Computed values

Q: What does GFN1-xTB (tight binding) give for RuO2 in P42/mnm (+1% uniaxial strain along [110])?
A: The cell volume per atom is 10.6 Å³/atom.
As measured, unstrained RuO2 (P42/mnm) has a volume of 10.45 Å³/atom (diffraction).

Task: estimate the r2SCAN result for hcp magnesium metal in P6_3/mmc.
Answer: cell volume per atom 22.6 Å³/atom
In experiments on it, the volume is 23.24 Å³/atom (diffraction).

Task: estimate the LDA result for VAlB in Cmcm.
Answer: cell volume per atom 10.5 Å³/atom

Q: What does PET-OMat-S (machine-learned potential) give for B2 cobalt aluminide in Pm-3m?
A: The cell volume per atom is 11.6 Å³/atom.